Formula; Symmetry; System; Functional; Remark; Result; experimental value
Mo2CoS4; C2/m; +0.5% biaxial strain in the (001) plane; PBEsol; -; "cell parameter a 12.22 Å; lattice constant b 3.175 Å; lattice constant c 5.831 Å; ρ_calc 6.137 g cm⁻³; ⟨d_NN⟩ 2.302 Å; min. S–1NN distance 2.264 Å"; Mo2CoS4 (C2/m): a = 13.091, b = 3.277, c = 5.897 Å (diffraction, on the paper's own axes)
In4PN3; P-43m, No. 215; -; GFN1-xTB (tight binding); -; "polycrystalline shear modulus in the Voigt-Reuss-Hill approximation 24.02 GPa; VRH Young's modulus 64.91 GPa; elastic stiffness constant C11 99.76 GPa; elastic stiffness constant C12 58.98 GPa; elastic stiffness constant C44 26.80 GPa; ν_H 0.351"; -
SrPbSn2O6; I-42m, No. 121; uniaxial strain ε = -1% along [001]; MACE-MPA-0 (machine-learned potential); -; "energy relative to the unstrained structure 0.853 meV/atom; applied uniaxial stress (σ > 0 for tension) -1.992 GPa"; -
Zr2TiGeO8; Cm, No. 8; -; rigid-ion Morse (force field); doubtful: it relaxed to a cell whose proportions differ from the given one's by over 8%; mean atomic volume 13 Å3/atom; -
AuAlMo2O8; P2, No. 3; -; PET-MAD-S 1.6 (machine-learned potential); -; lowest ω_opt(Γ) (< 0 if imaginary) 69.81 1/cm; -
CdAlS2Cl; P2/m, No. 10; at the lattice parameters of CdScS2Cl; LDA; -; "⟨d_NN⟩ 2.444 Å; mean Al-site bond distance (CN = 4) 2.352 Å"; -
FePtPdNi; Pmmm, No. 47; +2.4% (010) biaxial strain; PBE; -; net spin moment 1.2 μB/atom; -
wurtzite ZnO; P63mc; -3% biaxial strain in the (11-20) plane; PBE; -; "cell parameter a 3.242 Å; lattice constant c 5.147 Å; ρ_calc 5.594 g cm⁻³; ⟨d_NN⟩ 1.989 Å; min. Zn–1NN distance 1.989 Å; longest Zn–X distance (X = first-shell neighbor) 1.996 Å"; "unstrained ZnO (P63mc): a = 3.249 Å; unstrained ZnO (hexagonal (6mm), P63mc): density = 5.68 g/cm³ (single crystal)"
LaYAl2O6; I-42m, No. 121; -; AM05; -; theoretical energy gap 3.6 eV; -
AuAg2CuIn; R3m, No. 160; -; r²SCAN+rVV10; doubtful: it includes the strain energy of another functional's geometry; ΔE_f 0.1 eV/atom; -
SiSbAsO7; P63, No. 173; +0.8% (11-20) biaxial strain; HSE06@PBE; -; theoretical direct gap E_g,dir 3.788 eV; -
LaLuAl2O6; P4/mmm; -; SevenNet-0 (machine-learned potential); without LO-TO splitting; ω_max(Γ) 853 1/cm; -
niobia (Nb2O5); P21/m, No. 11; -; MACE-MPA-0+D3(BJ) (machine-learned potential); -; ΔE_f -2.7 eV/atom; Nb2O5 (phase not stated): formation enthalpy = -1905 kJ/mol, or -2.821 eV/atom (298 K)
W2MoSi6; C222, No. 21; +4.5% [100]/[001] shear strain; PBE; -; "⟨d_NN⟩ 2.544 Å; min. Si–1NN distance 2.538 Å; longest Si–X distance (X = first-shell neighbor) 2.722 Å"; -
antimony tritelluride (Sb2Te3); Pnma, No. 62; +2% (100) biaxial strain; PBE+D3(BJ); -; "cell parameter a 12.23 Å; lattice constant b 4.301 Å; lattice constant c 12.26 Å; ρ_calc 6.449 g cm⁻³; ⟨d_NN⟩ 2.909 Å; min. Te–1NN distance 2.847 Å"; unstrained Sb2Te3 (R-3m): density = 6.5 g/cm³ (300 K)
SnS; -; sheet, +3.2% uniaxial strain along a shortest lattice vector, other dimensions held; LDA; without LO-TO splitting; ω_max(Γ) 303 1/cm; -